Relaxed structures from a DFT study of Pd on In's site in InSb (F-43m)

They can include metastable forms and reference structures, such as a clean host or a free molecule. Learned potentials proposed many of the starting structures, and made any amorphous part.

A periodic cell (In26PdSb27, charge -1), relaxed in r2SCAN+rVV10:
54
Lattice="9.7811 0 -9.7811 0 9.7811 -9.7811 9.7811 9.7811 0" pbc="T T T"
In 12.979 13.019 -19.48
In 16.343 16.324 -19.532
Sb 11.242 11.257 -18.083
Sb 18.118 17.969 -18.09
Sb 14.662 14.681 -17.93
In 6.62 9.786 -16.391
In 12.975 9.883 -16.358
In 9.856 13.023 -16.354
In 16.276 13.046 -16.283
In 13.059 16.329 -16.289
In 19.544 16.315 -16.32
Sb 11.427 8.151 -14.699
Sb 8.177 11.417 -14.692
Sb 14.67 11.375 -14.674
Sb 11.422 14.677 -14.685
Sb 17.914 14.685 -14.668
Sb 14.669 18 -14.673
In 6.503 6.553 -13.054
In 9.795 9.772 -13.055
In 13.064 13.045 -13.064
In 13.047 6.55 -13.029
In 16.366 9.88 -12.986
In 19.485 13.036 -12.999
In 9.816 16.313 -13.017
Sb 11.418 4.87 -11.419
Sb 8.155 8.152 -11.405
Sb 14.714 8.158 -11.417
Sb 4.863 11.415 -11.377
Sb 11.418 11.414 -11.419
Sb 8.141 14.658 -11.424
Sb 14.674 14.685 -11.421
Sb 18.088 11.276 -11.274
Sb 11.237 17.971 -11.246
In 16.353 13.026 -9.858
In 9.78 6.496 -9.78
In 6.507 9.772 -9.763
In 13.055 9.771 -9.794
In 9.783 13.05 -9.777
In 13.008 16.325 -9.798
Pd 9.77 19.527 -9.792
Sb 11.404 8.151 -8.156
Sb 14.702 11.408 -8.181
Sb 8.14 4.87 -8.143
Sb 4.854 8.157 -8.135
Sb 8.144 11.414 -8.14
Sb 11.429 14.653 -8.131
In 3.28 3.24 -6.508
In 6.525 6.551 -6.52
In 9.769 9.77 -6.502
Sb 4.892 4.892 -4.888
Sb 8.143 8.151 -4.853
Sb 11.384 11.416 -4.866
In 6.509 3.246 -3.264
In 3.168 0.01 -3.166

A periodic cell (In26PdSb27, charge -1, net moment 2 μB), relaxed in r2SCAN+rVV10:
54
Lattice="9.7811 0 -9.7811 0 9.7811 -9.7811 9.7811 9.7811 0" pbc="T T T"
In 12.995 12.969 -19.499
In 16.335 16.365 -19.515
Sb 11.305 11.213 -18.033
Sb 18.033 18.09 -18.049
Sb 14.667 14.662 -17.949
In 6.541 9.785 -16.316
In 13.031 9.838 -16.313
In 9.847 12.97 -16.344
In 16.297 13.056 -16.296
In 13.044 16.28 -16.302
In 19.517 16.377 -16.337
Sb 11.42 8.154 -14.677
Sb 8.151 11.423 -14.667
Sb 14.67 11.416 -14.672
Sb 11.397 14.663 -14.676
Sb 17.95 14.664 -14.668
Sb 14.675 17.914 -14.668
In 13.026 6.518 -13.023
In 9.782 9.778 -13.045
In 16.306 9.829 -13.037
In 19.52 12.975 -12.995
In 13.047 13.056 -13.045
In 16.306 16.279 -13.034
In 9.833 16.363 -13.011
Sb 11.41 4.84 -11.4
Sb 8.156 8.139 -11.406
Sb 14.678 8.151 -11.418
Sb 4.893 11.42 -11.408
Sb 11.409 11.418 -11.411
Sb 8.16 14.721 -11.404
Sb 14.675 14.661 -11.39
Sb 18.026 11.212 -11.322
Sb 11.293 18.087 -11.312
Pd 9.777 0.017 -9.788
In 9.782 6.488 -9.778
In 6.518 9.778 -9.778
In 13.044 9.776 -9.784
In 16.352 12.972 -9.819
In 9.779 13.065 -9.781
In 13.004 16.376 -9.82
Sb 11.408 8.138 -8.152
Sb 8.151 11.418 -8.15
Sb 11.399 14.72 -8.16
Sb 8.162 4.839 -8.149
Sb 4.886 8.153 -8.141
Sb 14.663 11.417 -8.148
In 3.248 3.299 -6.533
In 6.539 6.517 -6.534
In 9.778 9.776 -6.515
Sb 4.891 4.9 -4.889
Sb 8.143 8.15 -4.882
Sb 11.414 11.419 -4.898
In 3.245 0.003 -3.241
In 6.537 3.294 -3.242

A periodic cell (In26PdSb27, charge +1), relaxed in r2SCAN+rVV10:
54
Lattice="9.7811 0 -9.7811 0 9.7811 -9.7811 9.7811 9.7811 0" pbc="T T T"
Sb 18.028 18.142 -18.055
Sb 11.359 11.129 -17.979
Sb 14.671 14.663 -17.96
In 9.759 6.629 -16.338
In 9.823 12.944 -16.322
Sb 14.664 11.459 -14.676
Sb 11.385 14.665 -14.668
Sb 17.94 14.666 -14.688
Sb 14.661 17.881 -14.681
Sb 11.427 8.14 -14.648
Sb 8.146 11.397 -14.641
In 9.779 9.762 -13.022
In 13.018 13.065 -13.028
In 16.301 16.277 -13.035
Sb 11.387 4.777 -11.399
Sb 8.161 8.104 -11.406
Sb 14.621 8.134 -11.436
Sb 17.952 11.116 -11.397
Sb 4.922 11.394 -11.415
Sb 11.388 11.419 -11.41
Sb 8.154 14.737 -11.41
Sb 14.656 14.665 -11.391
Sb 11.286 18.143 -11.316
Pd 9.765 0.094 -9.796
In 9.774 6.452 -9.789
In 3.215 6.632 -9.788
In 16.324 6.623 -9.774
In 6.546 9.759 -9.786
In 12.999 9.764 -9.796
In 16.319 12.944 -9.809
In 9.764 13.077 -9.796
In 3.237 12.943 -9.748
Sb 8.168 4.779 -8.171
Sb 11.387 8.105 -8.175
Sb 8.151 11.417 -8.172
Sb 14.617 11.396 -8.161
Sb 11.377 14.73 -8.178
Sb 4.92 8.141 -8.135
In 6.542 6.462 -6.553
In 9.766 9.762 -6.561
In 6.497 0.051 -6.513
In 3.23 3.323 -6.55
In 13.024 6.492 -6.54
In 3.311 9.783 -6.472
In 6.529 13.06 -6.546
Sb 4.884 4.879 -4.897
Sb 8.124 8.135 -4.934
Sb 11.4 11.397 -4.945
In 3.266 0.052 -3.285
In 6.444 9.757 -3.334
In 9.742 12.946 -3.25
In 6.536 3.31 -3.245
In 3.224 6.461 -3.241
In 9.795 6.622 -3.241

A periodic cell (In26PdSb27, charge -3), relaxed in r2SCAN+rVV10:
54
Lattice="9.7811 0 -9.7811 0 9.7811 -9.7811 9.7811 9.7811 0" pbc="T T T"
In 12.941 12.935 -19.506
In 16.329 16.339 -19.454
Sb 11.181 11.201 -18.166
Sb 14.626 14.616 -17.975
Sb 18.006 18.077 -18.037
In 12.937 9.881 -16.41
In 9.84 12.932 -16.404
In 19.444 16.353 -16.357
In 16.257 13.04 -16.28
In 13.023 16.237 -16.315
In 16.306 19.479 -16.318
Sb 11.394 8.151 -14.727
Sb 14.649 11.342 -14.694
Sb 8.122 11.417 -14.698
Sb 11.36 14.618 -14.714
Sb 17.943 14.639 -14.665
Sb 14.659 17.866 -14.681
In 9.779 9.785 -13.075
In 13.061 13.041 -13.09
In 13.028 6.569 -13.034
In 16.364 9.883 -12.975
In 19.481 12.966 -12.976
In 6.543 13.072 -13.022
In 9.89 16.343 -13.005
In 16.308 16.259 -13.039
In 13.029 19.48 -13.029
Sb 11.417 4.864 -11.434
Sb 8.152 8.146 -11.412
Sb 14.711 8.155 -11.404
Sb 4.87 11.42 -11.438
Sb 11.414 11.417 -11.421
Sb 14.679 14.639 -11.403
Sb 8.157 14.736 -11.403
Sb 11.309 18.079 -11.327
Sb 18.093 11.25 -11.24
In 16.362 12.971 -9.856
In 12.994 16.352 -9.898
In 9.781 6.481 -9.782
In 6.493 9.785 -9.783
In 13.07 9.79 -9.778
In 9.782 13.073 -9.782
Pd 9.736 19.441 -9.822
Sb 11.407 8.148 -8.153
Sb 4.842 8.151 -8.167
Sb 11.402 14.739 -8.161
Sb 8.13 4.866 -8.143
Sb 8.146 11.417 -8.147
Sb 14.689 11.429 -8.129
In 6.531 6.569 -6.528
In 9.786 9.789 -6.487
In 13.02 13.076 -6.537
Sb 4.891 4.92 -4.889
Sb 11.432 11.426 -4.864
Sb 8.159 8.158 -4.844

A periodic cell (In26PdSb27, charge -2, net moment 1 μB), relaxed in r2SCAN+rVV10:
54
Lattice="9.7811 0 -9.7811 0 9.7811 -9.7811 9.7811 9.7811 0" pbc="T T T"
In 12.975 12.999 -19.48
In 16.346 16.332 -19.5
Sb 11.237 11.261 -18.096
Sb 18.088 18.011 -18.071
Sb 14.657 14.67 -17.939
In 12.968 9.883 -16.369
In 9.86 13.003 -16.362
In 16.382 19.533 -16.372
In 16.272 13.047 -16.278
In 13.057 16.31 -16.29
In 19.512 16.326 -16.332
Sb 11.418 8.152 -14.708
Sb 8.163 11.423 -14.695
Sb 14.668 11.365 -14.674
Sb 11.41 14.669 -14.688
Sb 17.925 14.677 -14.663
Sb 14.669 17.977 -14.673
In 9.791 9.777 -13.062
In 13.068 13.047 -13.069
In 16.287 16.317 -13.052
In 13.043 6.554 -13.03
In 16.371 9.882 -12.975
In 6.522 13.036 -13.035
In 19.483 13.015 -12.99
In 9.846 16.325 -13.004
In 12.966 19.535 -12.965
Sb 11.421 4.871 -11.422
Sb 8.154 8.153 -11.406
Sb 14.718 8.157 -11.412
Sb 4.862 11.419 -11.396
Sb 11.42 11.416 -11.42
Sb 8.148 14.684 -11.415
Sb 14.681 14.675 -11.412
Sb 18.091 11.28 -11.262
Sb 11.264 18.01 -11.264
In 16.36 13.008 -9.859
In 9.781 6.491 -9.779
In 6.499 9.777 -9.769
In 13.064 9.776 -9.788
In 9.784 13.055 -9.778
In 13.005 16.33 -9.83
Pd 9.77 19.524 -9.792
Sb 11.407 8.152 -8.153
Sb 14.703 11.415 -8.165
Sb 8.138 4.871 -8.139
Sb 4.849 8.155 -8.142
Sb 8.142 11.416 -8.14
Sb 11.422 14.679 -8.14
In 6.528 6.555 -6.52
In 9.774 9.776 -6.494
In 13.049 13.029 -6.519
Sb 4.892 4.898 -4.888
Sb 11.399 11.422 -4.863
Sb 8.15 8.152 -4.844

A periodic cell (In26PdSb27, net moment 1 μB), relaxed in r2SCAN+rVV10:
54
Lattice="9.7811 0 -9.7811 0 9.7811 -9.7811 9.7811 9.7811 0" pbc="T T T"
In 13.004 13.005 -19.49
In 16.343 16.357 -19.535
Sb 18.075 18.049 -18.065
Sb 11.306 11.221 -18.022
Sb 14.676 14.683 -17.929
In 9.772 6.577 -16.321
In 13.034 9.849 -16.302
In 9.85 13.008 -16.332
In 16.3 13.057 -16.294
In 13.053 16.317 -16.293
Sb 11.431 8.154 -14.671
Sb 8.172 11.422 -14.667
Sb 14.677 11.419 -14.664
Sb 11.418 14.682 -14.669
Sb 17.935 14.677 -14.666
Sb 14.676 17.956 -14.666
In 6.518 6.533 -13.04
In 13.042 6.527 -13.021
In 9.79 9.776 -13.038
In 16.316 9.838 -13.031
In 19.524 13.008 -12.998
In 13.049 13.057 -13.041
In 9.813 16.349 -13.011
Sb 11.414 4.85 -11.397
Sb 8.157 8.146 -11.403
Sb 14.688 8.154 -11.415
Sb 4.89 11.421 -11.384
Sb 11.414 11.418 -11.412
Sb 8.156 14.69 -11.407
Sb 14.674 14.679 -11.402
Sb 18.039 11.213 -11.312
Sb 11.267 18.048 -11.279
Pd 9.787 0.02 -9.777
In 9.783 6.501 -9.779
In 3.231 6.585 -9.784
In 6.522 9.777 -9.768
In 13.041 9.774 -9.789
In 16.348 13.004 -9.817
In 9.782 13.056 -9.778
Sb 11.407 8.143 -8.153
Sb 14.671 11.412 -8.164
Sb 8.163 4.85 -8.148
Sb 4.887 8.158 -8.128
Sb 8.15 11.417 -8.144
Sb 11.412 14.687 -8.148
In 6.573 0.037 -6.557
In 3.265 3.283 -6.517
In 6.538 6.526 -6.523
In 9.773 9.772 -6.517
Sb 4.894 4.895 -4.886
Sb 8.145 8.15 -4.874
Sb 11.398 11.415 -4.893
In 3.221 0.039 -3.21
In 6.526 3.282 -3.25

A periodic cell (In63PdSb64, charge -1), relaxed in r2SCAN+rVV10:
128
Lattice="-13.0415 0 13.0415 0 13.0415 13.0415 -13.0415 13.0415 0" pbc="T T T"
In -16.173 13.034 3.141
In -9.774 6.506 3.266
Sb -14.632 14.678 4.849
Sb -4.884 4.883 4.886
Sb -8.148 8.147 4.894
Sb -11.393 11.416 4.855
In -6.52 0 6.521
In -13.044 6.528 6.523
In -6.519 6.514 6.522
In -16.299 9.798 6.507
In -9.783 9.799 6.509
In -13.025 13.029 6.489
In -16.285 16.282 6.498
Sb -11.398 8.152 8.146
Sb -14.661 11.418 8.147
Sb -8.138 11.409 8.147
Sb -11.405 14.669 8.134
Sb -14.672 17.923 8.14
Sb -8.156 4.883 8.158
Sb -4.89 8.146 8.15
Sb -17.934 14.674 8.156
In -9.791 6.514 9.795
In -19.581 9.799 9.786
In -13.041 9.774 9.779
In -6.497 9.801 9.791
In -16.301 13.036 9.784
In -9.77 13.045 9.771
In -19.594 16.28 9.805
In -13.031 16.3 9.774
In -16.305 19.55 9.778
Sb -11.415 4.859 11.413
Sb -14.668 8.144 11.416
Sb -8.141 8.155 11.402
Sb -17.938 11.418 11.423
Sb -11.405 11.412 11.405
Sb -4.839 11.42 11.396
Sb -14.671 14.677 11.412
Sb -8.131 14.669 11.407
Sb -17.944 17.922 11.411
Sb -11.409 17.934 11.414
Sb -14.681 21.181 11.398
Sb -21.243 14.672 11.457
In -19.561 6.527 13.037
In -13.043 6.49 13.041
In -6.522 6.525 13.047
In -16.305 9.775 13.043
In -9.779 9.774 13.041
In -13.041 13.038 13.043
In -6.486 13.027 13.023
In -9.771 16.298 13.035
In -13.039 19.58 13.043
In -9.828 22.852 13.026
Pd -13.045 26.069 13.038
In -19.595 13.028 13.061
In -22.894 16.276 13.13
In -16.309 16.299 13.052
In -16.252 22.848 13.059
Sb -24.607 14.531 14.541
Sb -14.465 24.483 14.492
Sb -4.837 14.67 14.628
Sb -14.67 4.858 14.671
Sb -11.416 8.143 14.668
Sb -17.94 8.155 14.683
Sb -21.239 11.42 14.691
Sb -14.678 11.413 14.68
Sb -8.144 11.417 14.66
Sb -17.95 14.67 14.679
Sb -11.409 14.675 14.674
Sb -21.201 17.938 14.676
Sb -14.67 17.936 14.672
Sb -8.135 17.921 14.674
Sb -17.921 21.205 14.666
Sb -11.397 21.183 14.687
In -25.997 16.285 16.248
In -16.291 6.515 16.29
In -19.581 9.802 16.297
In -13.042 9.774 16.305
In -6.502 9.799 16.297
In -16.312 13.046 16.314
In -9.781 13.034 16.302
In -22.885 13.138 16.251
In -19.577 16.308 16.315
In -13.049 16.299 16.311
In -6.487 16.278 16.28
In -22.811 19.58 16.314
In -16.303 19.57 16.304
In -13.054 22.838 16.275
Sb -14.682 8.152 17.94
Sb -17.94 11.409 17.942
Sb -11.423 11.417 17.938
Sb -21.198 14.661 17.928
Sb -8.148 14.674 17.93
Sb -24.445 17.942 17.93
Sb -17.933 17.938 17.931
Sb -11.409 17.923 17.945
Sb -21.18 21.224 17.94
Sb -14.669 21.201 17.929
Sb -17.879 24.488 17.882
Sb -14.675 14.67 17.951
In -13.037 6.524 19.558
In -16.294 9.799 19.58
In -9.782 9.799 19.576
In -13.058 13.029 19.596
In -19.563 13.06 19.562
In -22.81 16.308 19.55
In -16.315 16.308 19.574
In -9.797 16.281 19.588
In -19.562 19.571 19.562
Sb -14.685 11.414 21.235
Sb -17.927 14.659 21.195
Sb -11.452 14.679 21.237
Sb -21.191 17.937 21.193
Sb -14.679 17.946 21.191
Sb -24.45 21.195 21.192
Sb -17.944 21.224 21.185
Sb -21.244 24.491 21.244
In -19.548 16.307 22.809
In -22.818 19.568 22.822
In -16.315 19.58 22.811
In -26.062 22.833 22.849
In -9.908 13.037 22.943
In -16.24 13.137 22.873
In -13.13 16.29 22.873
Sb -17.926 17.938 24.448
Sb -21.204 21.207 24.46
Sb -14.52 14.534 24.581
Sb -24.658 24.483 24.63
In -16.234 16.278 25.994

A periodic cell (In63PdSb64, charge -2, net moment 1 μB), relaxed in r2SCAN+rVV10:
128
Lattice="-13.0415 0 13.0415 0 13.0415 13.0415 -13.0415 13.0415 0" pbc="T T T"
Sb -11.407 11.416 4.841
Sb -14.652 14.676 4.844
Sb -4.886 4.888 4.888
Sb -8.151 8.154 4.891
In -6.518 6.522 6.524
In -9.795 9.807 6.5
In -13.035 13.034 6.477
In -16.283 16.282 6.497
Sb -11.4 8.152 8.142
Sb -14.665 11.415 8.139
Sb -8.139 11.407 8.144
Sb -17.936 14.678 8.15
Sb -11.411 14.667 8.131
Sb -14.676 17.931 8.141
Sb -8.153 4.889 8.156
Sb -4.885 8.155 8.156
In -9.795 6.511 9.797
In -13.046 9.771 9.775
In -6.494 9.808 9.8
In -16.306 13.033 9.777
In -9.77 13.046 9.77
In -19.588 16.281 9.803
In -13.032 16.304 9.771
In -16.29 19.567 9.793
Sb -11.411 4.853 11.41
Sb -14.668 8.137 11.415
Sb -8.14 8.153 11.402
Sb -17.945 11.415 11.418
Sb -11.405 11.408 11.405
Sb -4.834 11.418 11.409
Sb -21.243 14.674 11.432
Sb -14.674 14.677 11.409
Sb -8.129 14.667 11.411
Sb -17.942 17.931 11.408
Sb -11.411 17.941 11.414
Sb -14.673 21.215 11.407
In -13.043 6.477 13.041
In -16.309 9.772 13.038
In -9.775 9.771 13.045
In -19.608 13.033 13.049
In -13.041 13.038 13.042
In -6.475 13.033 13.034
In -9.769 16.302 13.034
In -13.04 19.595 13.042
Pd -13.046 26.066 13.037
In -22.895 16.253 13.125
In -16.312 16.304 13.051
In -19.569 19.56 13.053
In -16.251 22.858 13.096
Sb -24.612 14.531 14.525
Sb -14.5 24.528 14.512
Sb -14.673 4.854 14.673
Sb -11.416 8.137 14.667
Sb -17.943 8.153 14.683
Sb -21.247 11.418 14.677
Sb -14.679 11.408 14.679
Sb -8.138 11.415 14.664
Sb -17.953 14.667 14.672
Sb -11.406 14.675 14.677
Sb -4.838 14.672 14.652
Sb -21.206 17.927 14.664
Sb -14.668 17.941 14.671
Sb -8.138 17.93 14.677
Sb -17.928 21.196 14.665
Sb -11.405 21.212 14.678
In -22.895 13.135 16.235
In -26.001 16.259 16.237
In -16.201 26.037 16.206
In -16.287 6.511 16.287
In -19.586 9.809 16.287
In -13.038 9.771 16.308
In -16.313 13.047 16.314
In -9.775 13.032 16.308
In -19.585 16.303 16.31
In -13.049 16.303 16.313
In -6.492 16.279 16.281
In -22.814 19.56 16.309
In -16.31 19.566 16.309
In -9.787 19.566 16.295
In -19.547 22.825 16.304
In -13.092 22.853 16.261
Sb -14.682 8.152 17.942
Sb -17.94 11.407 17.943
Sb -11.418 11.415 17.945
Sb -21.205 14.652 17.921
Sb -8.146 14.678 17.934
Sb -24.458 17.929 17.92
Sb -17.936 17.925 17.93
Sb -11.405 17.931 17.944
Sb -21.188 21.206 17.934
Sb -14.667 21.195 17.93
Sb -17.901 24.479 17.9
Sb -14.672 14.667 17.953
In -22.814 16.304 19.542
In -16.306 22.826 19.548
In -16.285 9.807 19.587
In -13.049 13.033 19.608
In -19.564 13.063 19.56
In -16.315 16.305 19.579
In -9.798 16.281 19.588
In -26.072 19.559 19.554
In -19.563 19.562 19.561
In -13.052 19.562 19.567
In -22.818 22.825 19.576
In -19.562 26.074 19.563
Sb -14.673 11.415 21.246
Sb -17.923 14.65 21.201
Sb -11.431 14.676 21.24
Sb -21.191 17.925 21.19
Sb -14.668 17.932 21.199
Sb -24.455 21.19 21.191
Sb -17.937 21.206 21.189
Sb -21.225 24.479 21.224
In -19.542 16.304 22.811
In -22.812 19.566 22.816
In -16.312 19.562 22.814
In -19.579 22.826 22.82
In -16.233 13.134 22.887
In -13.126 16.263 22.882
In -26.025 22.85 22.862
In -22.922 26.038 22.92
Sb -17.921 17.928 24.46
Sb -21.197 21.198 24.461
Sb -14.518 14.536 24.596
Sb -24.624 24.527 24.613
In -16.233 16.256 25.999
In -22.872 22.859 26.032
In -19.557 19.562 26.071

A periodic cell (In63PdSb64, net moment 1 μB), relaxed in r2SCAN+rVV10:
128
Lattice="-13.0415 0 13.0415 0 13.0415 13.0415 -13.0415 13.0415 0" pbc="T T T"
In -3.191 0.018 3.199
In -13.053 9.839 3.23
In -9.786 6.53 3.256
In -6.519 9.781 3.263
Sb -4.885 4.88 4.886
Sb -8.15 8.146 4.893
Sb -11.385 11.413 4.881
Sb -14.643 14.673 4.881
In -6.519 0.013 6.523
In -13.048 6.528 6.525
In -6.522 6.514 6.52
In -16.293 9.794 6.521
In -9.779 9.78 6.526
In -3.258 9.778 6.521
In -13.022 13.03 6.512
In -6.518 13.044 6.525
In -16.289 16.301 6.516
Sb -11.404 14.672 8.148
Sb -8.156 4.88 8.157
Sb -11.405 8.141 8.159
Sb -4.892 8.144 8.15
Sb -14.658 11.415 8.157
Sb -8.144 11.407 8.152
Sb -17.926 14.674 8.162
Sb -14.664 17.934 8.153
In -9.847 0.019 9.847
In -16.305 6.525 9.778
In -9.798 6.496 9.799
In -3.256 6.527 9.786
In -19.565 9.795 9.793
In -13.039 9.773 9.786
In -6.517 9.78 9.785
In -16.294 13.037 9.79
In -9.775 13.04 9.779
In -19.572 16.301 9.798
In -13.032 16.302 9.783
Sb -11.423 4.833 11.424
Sb -14.666 8.14 11.417
Sb -8.156 8.14 11.409
Sb -17.927 11.415 11.426
Sb -11.407 11.409 11.411
Sb -4.872 11.416 11.39
Sb -21.207 14.669 11.444
Sb -14.667 14.677 11.417
Sb -8.145 14.674 11.407
Sb -17.931 17.933 11.419
Sb -11.413 17.942 11.416
Sb -14.673 21.209 11.409
Pd -13.039 0.037 13.043
In -19.559 6.528 13.035
In -13.043 6.49 13.04
In -6.52 6.528 13.049
In -22.866 9.848 13.034
In -16.297 9.773 13.045
In -9.784 9.772 13.042
In -13.04 13.038 13.043
In -6.511 13.03 13.024
In -9.779 16.304 13.037
In -13.039 19.587 13.044
In -3.211 9.846 13.055
In -19.572 13.029 13.063
In -22.877 16.245 13.109
In -16.301 16.302 13.052
Sb -14.507 24.568 14.531
Sb -24.546 14.473 14.595
Sb -4.873 14.669 14.645
Sb -14.658 4.833 14.661
Sb -17.925 8.142 14.678
Sb -11.417 8.136 14.667
Sb -21.207 11.416 14.7
Sb -14.672 11.409 14.677
Sb -8.154 11.414 14.662
Sb -17.936 14.672 14.681
Sb -11.414 14.677 14.67
Sb -21.203 17.921 14.68
Sb -14.666 17.942 14.671
Sb -8.149 17.936 14.668
Sb -17.91 21.218 14.667
Sb -11.408 21.215 14.678
In -16.285 6.496 16.285
In -13.041 9.771 16.299
In -6.512 9.798 16.296
In -16.304 13.04 16.309
In -9.787 13.038 16.297
In -22.821 13.103 16.312
In -26.016 16.253 16.259
In -19.558 16.31 16.315
In -13.047 16.304 16.305
In -6.512 16.3 16.287
In -22.813 19.573 16.311
In -16.294 19.578 16.302
Sb -14.675 8.139 17.927
Sb -17.933 11.408 17.939
Sb -11.422 11.414 17.93
Sb -14.676 14.673 17.939
Sb -8.155 14.673 17.927
Sb -24.441 17.925 17.926
Sb -17.924 17.948 17.934
Sb -11.416 17.937 17.934
Sb -21.181 21.211 17.941
Sb -14.664 21.215 17.922
Sb -17.897 24.469 17.906
Sb -21.172 14.681 17.953
In -13.034 6.527 19.562
In -9.784 9.797 19.569
In -13.059 13.03 19.574
In -22.809 16.31 19.569
In -16.305 16.31 19.567
In -9.794 16.302 19.568
In -19.558 19.572 19.567
Sb -14.695 11.412 21.207
Sb -17.945 14.679 21.179
Sb -11.437 14.673 21.206
Sb -21.19 17.948 21.202
Sb -14.673 17.926 21.204
Sb -24.455 21.214 21.209
Sb -17.934 21.209 21.193
Sb -21.219 24.47 21.227
In -16.298 13.105 22.822
In -19.556 16.309 22.82
In -22.821 19.579 22.832
In -13.027 9.838 22.859
In -13.105 16.251 22.869
Sb -14.571 14.478 24.538
Sb -17.916 17.922 24.454
Sb -21.208 21.221 24.465
Sb -24.609 24.568 24.602
In -16.246 16.244 26.02

A periodic cell (In63PdSb64, charge -2, net moment 1 μB), relaxed in r2SCAN+rVV10:
128
Lattice="-13.0415 0 13.0415 0 13.0415 13.0415 -13.0415 13.0415 0" pbc="T T T"
Sb -14.664 14.673 4.849
Sb -4.885 4.883 4.886
Sb -8.15 8.149 4.888
Sb -11.415 11.412 4.854
In -6.517 6.515 6.521
In -9.792 9.796 6.504
In -13.046 13.04 6.487
In -16.288 16.278 6.502
Sb -14.672 11.416 8.142
Sb -17.937 14.671 8.148
Sb -11.415 14.667 8.139
Sb -14.674 17.924 8.141
Sb -8.152 4.883 8.155
Sb -4.884 8.148 8.153
Sb -11.411 8.153 8.15
Sb -8.149 11.41 8.153
In -9.79 6.511 9.792
In -13.05 9.782 9.779
In -6.498 9.797 9.796
In -16.309 13.039 9.778
In -9.778 13.051 9.779
In -19.585 16.274 9.798
In -13.035 16.304 9.776
In -16.291 19.557 9.79
Sb -11.415 4.863 11.412
Sb -14.67 8.147 11.415
Sb -8.148 8.154 11.411
Sb -17.943 11.413 11.411
Sb -11.409 11.412 11.41
Sb -4.846 11.415 11.416
Sb -21.241 14.663 11.421
Sb -14.672 14.672 11.408
Sb -8.137 14.668 11.416
Sb -17.941 17.922 11.408
Sb -11.409 17.937 11.411
Sb -14.67 21.206 11.402
In -13.046 6.492 13.045
In -16.309 9.78 13.037
In -9.779 9.782 13.049
In -19.6 13.033 13.041
In -13.042 13.042 13.043
In -6.485 13.04 13.045
In -16.307 16.301 13.047
In -9.774 16.303 13.037
In -19.564 19.558 13.048
In -13.038 19.586 13.041
In -22.891 16.246 13.111
In -16.239 22.865 13.095
Sb -24.623 14.541 14.541
Sb -14.516 24.58 14.524
Sb -14.675 4.862 14.675
Sb -11.416 8.147 14.669
Sb -17.937 8.151 14.674
Sb -21.241 11.407 14.665
Sb -14.673 11.409 14.673
Sb -8.141 11.416 14.672
Sb -17.944 14.664 14.666
Sb -11.406 14.67 14.674
Sb -4.842 14.669 14.662
Sb -21.211 17.927 14.669
Sb -14.668 17.935 14.67
Sb -8.139 17.923 14.675
Sb -17.924 21.202 14.666
Sb -11.399 21.206 14.674
In -22.89 13.113 16.237
In -13.092 22.86 16.246
In -16.222 26.025 16.227
In -16.291 6.513 16.29
In -19.582 9.799 16.285
In -13.037 9.78 16.308
In -16.305 13.047 16.306
In -9.775 13.038 16.31
In -26.013 16.267 16.255
In -19.574 16.304 16.302
In -13.045 16.3 16.308
In -6.496 16.277 16.286
In -22.816 19.571 16.313
In -16.305 19.566 16.305
In -9.784 19.557 16.294
In -19.545 22.833 16.311
Sb -14.674 8.151 17.935
Sb -17.933 11.406 17.932
Sb -11.41 11.413 17.942
Sb -21.207 14.664 17.921
Sb -14.666 14.665 17.944
Sb -8.142 14.672 17.936
Sb -24.452 17.935 17.925
Sb -17.938 17.933 17.933
Sb -11.406 17.923 17.941
Sb -21.19 21.211 17.935
Sb -14.668 21.202 17.927
Sb -17.912 24.48 17.913
In -16.313 22.833 19.547
In -16.285 9.798 19.58
In -13.04 13.035 19.599
In -19.562 13.051 19.56
In -22.821 16.309 19.554
In -16.305 16.306 19.57
In -9.792 16.276 19.583
In -26.076 19.558 19.558
In -19.566 19.572 19.565
In -13.047 19.559 19.563
In -22.815 22.831 19.582
In -19.562 26.067 19.564
Sb -14.663 11.405 21.237
Sb -17.922 14.665 21.203
Sb -11.418 14.666 21.237
Sb -21.191 17.931 21.193
Sb -14.673 17.931 21.207
Sb -24.454 21.185 21.184
Sb -17.938 21.211 21.19
Sb -21.212 24.48 21.212
In -19.553 16.309 22.821
In -22.816 19.57 22.819
In -16.316 19.572 22.816
In -19.584 22.832 22.816
In -16.233 13.114 22.884
In -13.113 16.251 22.882
In -26.007 22.847 22.864
In -22.905 26.012 22.902
Sb -17.926 17.936 24.453
Sb -21.189 21.191 24.457
Sb -14.539 14.545 24.615
Sb -24.602 24.541 24.595
In -16.252 16.266 26.01
In -22.871 22.853 26.01
In -19.561 19.56 26.074
Pd -26.073 26.073 26.068

A periodic cell (In26PdSb27, net moment 1 μB), relaxed in HSE06:
54
Lattice="9.7811 0 -9.7811 0 9.7811 -9.7811 9.7811 9.7811 0" pbc="T T T"
In 13.005 13.004 -19.491
Sb 18.073 18.043 -18.066
Sb 11.324 11.227 -18.001
Sb 14.68 14.687 -17.93
In 9.784 6.576 -16.319
In 13.042 9.84 -16.294
In 9.851 13.009 -16.329
In 16.303 13.056 -16.296
Sb 11.434 8.156 -14.664
Sb 8.177 11.425 -14.664
Sb 14.677 11.426 -14.664
Sb 11.418 14.686 -14.664
Sb 17.937 14.682 -14.669
Sb 14.676 17.955 -14.667
In 6.522 6.533 -13.035
In 13.038 6.518 -13.022
In 9.792 9.775 -13.036
In 16.306 9.827 -13.042
In 19.526 13.009 -12.999
In 13.047 13.056 -13.037
Sb 11.414 4.85 -11.395
Sb 8.161 8.147 -11.399
Sb 14.68 8.154 -11.42
Sb 4.892 11.421 -11.381
Sb 11.413 11.418 -11.408
Sb 8.154 14.685 -11.409
Sb 14.672 14.682 -11.399
Sb 18.022 11.214 -11.333
Sb 11.262 18.042 -11.283
Pd 9.787 0.036 -9.776
In 9.784 6.497 -9.777
In 3.229 6.583 -9.773
In 16.339 6.573 -9.767
In 6.525 9.776 -9.767
In 13.04 9.773 -9.789
In 16.349 13.004 -9.813
In 9.782 13.054 -9.778
Sb 11.405 8.146 -8.155
Sb 14.67 11.413 -8.167
Sb 8.166 4.85 -8.147
Sb 4.892 8.16 -8.127
Sb 8.153 11.418 -8.146
Sb 11.413 14.681 -8.146
In 6.572 0.051 -6.555
In 3.268 3.28 -6.514
In 6.536 6.518 -6.526
In 13.049 6.535 -6.516
In 9.773 9.772 -6.519
Sb 4.896 4.895 -4.884
Sb 8.14 8.15 -4.884
Sb 11.395 11.418 -4.894
In 6.524 3.277 -3.252
In 3.221 0.051 -3.211
In 9.798 6.565 -3.236
